Computed values

Task: estimate the DFT-HSE06 result for Zr2CoAs4 (P-4m2).
Answer: elastic constant C33 204.7 GPa, elastic constant C44 58.33 GPa, Poisson's ratio (Hill average) 0.309, longitudinal speed of sound in a polycrystal 5.380 km/s, transverse speed of sound in a polycrystal 2.830 km/s and elastic Debye temperature 361.7 K

Task: estimate the DFT-HSE06 result for RuNi3Al4 (P4/mmm).
Answer: elastic constant C33 351.8 GPa, elastic constant C44 113.6 GPa, Poisson's ratio (Hill average) 0.250, longitudinal speed of sound in a polycrystal 7.057 km/s, transverse speed of sound in a polycrystal 4.074 km/s and elastic Debye temperature 585.3 K

Task: estimate the DFT-PBEsol result for RbCsMgBr2Cl2 (I4mm).
Answer: elastic constant C33 32.33 GPa, elastic constant C44 4.31 GPa, highest zone-centre vibration of the computed cell 237.2 cm⁻¹, energy of mixing from RbCsMgCl4 and RbCsMgBr4 in the I4mm structure -18.09 meV/atom, Poisson's ratio (Hill average) 0.301 and longitudinal speed of sound in a polycrystal 2.951 km/s

Task: estimate the DFT-PBEsol result for Y2RuNi (P4/mmm).
Answer: elastic constant C33 177.2 GPa, elastic constant C44 39.24 GPa, Drude plasma energy (mean over directions) 3.311 eV, Drude plasma energy (in the basal plane) 2.850 eV, Drude plasma energy (along c) 4.080 eV and resistivity times mean free path, ρλ (mean over directions) 21.84 10⁻¹⁶ Ω m²

Q: What does DFT-HSE06 give for Ti2InB6 (R-3m)?
A: The elastic constant C33 is 397.3 GPa, the elastic constant C44 is 148.7 GPa, the Poisson's ratio (Hill average) is 0.188, the longitudinal speed of sound in a polycrystal is 9.233 km/s, the transverse speed of sound in a polycrystal is 5.724 km/s and the elastic Debye temperature is 895.1 K.

Task: estimate the DFT-HSE06 result for LaCu2In3 (P6/mmm).
Answer: elastic constant C33 122.8 GPa, elastic constant C44 50.50 GPa, Poisson's ratio (Hill average) 0.265, longitudinal speed of sound in a polycrystal 4.032 km/s, transverse speed of sound in a polycrystal 2.282 km/s and elastic Debye temperature 271.1 K

Task: estimate the DFT-PBEsol result for Al3P2N (P-4m2).
Answer: elastic constant C33 155.9 GPa, elastic constant C44 64.05 GPa, Poisson's ratio (Hill average) 0.278, Vickers hardness (empirical estimate) 8.878 GPa, longitudinal speed of sound in a polycrystal 8.494 km/s and transverse speed of sound in a polycrystal 4.710 km/s

Task: estimate the PBEsol+D3 result for Ba4BiTe2Br (I4/mmm).
Answer: elastic constant C33 74.45 GPa, elastic constant C44 8.65 GPa, Poisson's ratio (Hill average) 0.274, longitudinal speed of sound in a polycrystal 3.096 km/s, transverse speed of sound in a polycrystal 1.727 km/s and elastic Debye temperature 166.5 K

Task: estimate the DFT-PBEsol result for In3GaAl2Sb6 (P-4m2).
Answer: elastic constant C33 69.47 GPa, elastic constant C44 31.46 GPa, Poisson's ratio (Hill average) 0.280, Vickers hardness (empirical estimate) 3.721 GPa, longitudinal speed of sound in a polycrystal 3.921 km/s and transverse speed of sound in a polycrystal 2.168 km/s

Task: estimate the DFT-PBEsol result for Li2PbF6 (P-31m).
Answer: elastic constant C33 98.44 GPa, elastic constant C44 43.21 GPa, Poisson's ratio (Hill average) 0.259, longitudinal speed of sound in a polycrystal 4.290 km/s, transverse speed of sound in a polycrystal 2.447 km/s and elastic Debye temperature 359.4 K

Task: estimate the DFT-HSE06 result for Zr6PtBi2 (P-62m).
Answer: elastic constant C33 174.5 GPa, elastic constant C44 78.49 GPa, highest zone-centre vibration of the computed cell 219.9 cm⁻¹, Poisson's ratio (Hill average) 0.270, longitudinal speed of sound in a polycrystal 4.658 km/s and transverse speed of sound in a polycrystal 2.615 km/s

Task: estimate the DFT-PBEsol result for t-HfO2 (under 7.5 GPa).
Answer: elastic constant C33 412.0 GPa, elastic constant C44 52.17 GPa, Poisson's ratio (Hill average) 0.320, longitudinal speed of sound in a polycrystal 5.834 km/s, transverse speed of sound in a polycrystal 3.004 km/s and elastic Debye temperature 458.3 K
Experimentally, HfO2 (P21/c) at ambient pressure has a Debye temperature of 484 K (polycrystal, from elastic constants, from sonic-resonance elastic moduli). Experimentally, HfO2 (phase not stated) at ambient pressure has a Poisson's ratio of 0.25 (bulk value).

Q: What does DFT-PBEsol give for Ba2AuO2Br (R-3m)?
A: The elastic constant C33 is 65.34 GPa, the elastic constant C44 is 11.98 GPa, the Poisson's ratio (Hill average) is 0.362, the longitudinal speed of sound in a polycrystal is 3.224 km/s, the transverse speed of sound in a polycrystal is 1.500 km/s and the elastic Debye temperature is 169.4 K.

Q: What does DFT-r2SCAN give for Y5In (P4/mmm)?
A: The elastic constant C33 is 54.22 GPa, the elastic constant C44 is 37.61 GPa, the Poisson's ratio (Hill average) is 0.287, the longitudinal speed of sound in a polycrystal is 3.819 km/s, the transverse speed of sound in a polycrystal is 2.087 km/s and the elastic Debye temperature is 220.0 K.

Q: What does DFT-PBEsol give for AgPt2Zn2Ga2 (R-3m)?
A: The elastic constant C33 is 202.5 GPa, the elastic constant C44 is 35.39 GPa, the Poisson's ratio (Hill average) is 0.354, the longitudinal speed of sound in a polycrystal is 4.142 km/s, the transverse speed of sound in a polycrystal is 1.968 km/s and the elastic Debye temperature is 263.6 K.

Task: estimate the DFT-PBEsol result for HfRh6Ga (P4/mmm).
Answer: elastic constant C33 332.1 GPa, elastic constant C44 153.5 GPa, Poisson's ratio (Hill average) 0.320, longitudinal speed of sound in a polycrystal 5.482 km/s, transverse speed of sound in a polycrystal 2.823 km/s and elastic Debye temperature 388.5 K